Q: What does OFR2 give for TaAgCo₂ (P4/mmm) (lattice parameters set to TaAgAl₂ values)?
A: The computed band gap is 0.00 eV.

Task: estimate the HSEsol result for InGa4N5 (Imm2).
Answer: computed band gap 2.12 eV
Experimentally, InGa4N5 (alloy, P63mc) has a band gap of 2.58 eV (film, 51 nm, band-edge photoluminescence peak).

Q: What does r2SCAN+rVV10 give for NbOBr₂I (C2/m)?
A: The computed band gap is 1.03 eV.

Q: What does HSE06 give for AgAuCuZn (Pmmm) (lattice parameters set to RhAuCuZn values)?
A: The computed band gap is 0.00 eV.

Q: What does HSE06 give for PtTe (R3m)?
A: The computed band gap is 0.00 eV.
Experiment gives PtTe (R-3m) a band gap of 0 eV (a metal, no gap).

Task: estimate the PBE0 result for GaAl₂P₃ (I4̄m2) (under 2 GPa).
Answer: computed band gap 2.87 eV

Q: What does DD-PBE0+SOC give for BaCdF₄ (Cmc2₁)?
A: The computed band gap is 8.66 eV.

Q: What does HSE12s give for YRuAl₂ (Cmcm)?
A: The computed band gap is 0.00 eV.

Task: estimate the RS-DDH+SOC result for In₃AlP₂As₂ (P3m1).
Answer: computed band gap 0.92 eV

Task: estimate the r2SCAN+D4 result for Al₆PAs₅ (C222) (+0.75% biaxial strain parallel to (001)).
Answer: computed band gap 1.71 eV

Q: What does N12-SX give for ordered HfTe₀.₅Se₀.₅ (Pc)?
A: The computed band gap is 0.00 eV.

Q: What does optB86b-vdW give for BSi₂As (I4̄2d) (+1.5% biaxial strain parallel to (001)) (remark: doubtful: the gap is so narrow that the bands may be crossed or inverted)?
A: The computed band gap is 0.03 eV.

Task: estimate the DD-RSH-CAM result for SnO (Pmn21).
Answer: computed band gap 2.38 eV
Experimentally, SnO (P4/nmm) has a band gap of 0.7 eV.

Task: estimate the PBEsol0 result for CuPt-type In₀.₅Al₀.₅P (uniaxial strain ε = -1% along [0001]).
Answer: computed band gap 2.69 eV
In experiments on In0.5Al0.5P (alloy, F-43m), the smallest direct gap is 2.69 eV (film, 5 K).

Q: What does LDA give for Sr2TaNbF14 (Pm) (+0.75% biaxial strain in the (001) plane)?
A: The computed band gap is 4.80 eV.

Q: What does HISS+SOC give for BPO₄ (F4̄3m)?
A: The computed band gap is 8.59 eV.

Task: estimate the HSE12s result for LuIr (P6₃/mmc) (uniaxial strain ε = -1.2% along [0001]).
Answer: computed band gap 0.00 eV

Q: What does LDA give for ordered Ta₀.₆Nb₀.₄ (R3̄m)?
A: The computed band gap is 0.00 eV.

Task: estimate the SCAN result for Sc₂In₃Ga₃N₈ (P3m1).
Answer: computed band gap 0.86 eV

Task: estimate the SG4 result for L12 HfPt₃ ((001)-plane biaxial strain: -2.25%, cell clamped out of plane).
Answer: computed band gap 0.00 eV

Task: estimate the LDA result for Li2GeSe2Te (Imm2) (+3% biaxial strain in the (001) plane).
Answer: computed band gap 0.79 eV

Task: estimate the MS2 result for BSiSbN₄ (R3).
Answer: computed band gap 2.88 eV

Task: estimate the PBEsol result for ScInSnAl (P-1).
Answer: computed band gap 0.00 eV

Task: estimate the HSE06 result for Cu₂HgGeS₂Te₂ (Fmm2) (+1.6% biaxial strain parallel to (010)) (remark: doubtful).
Answer: computed band gap 0.56 eV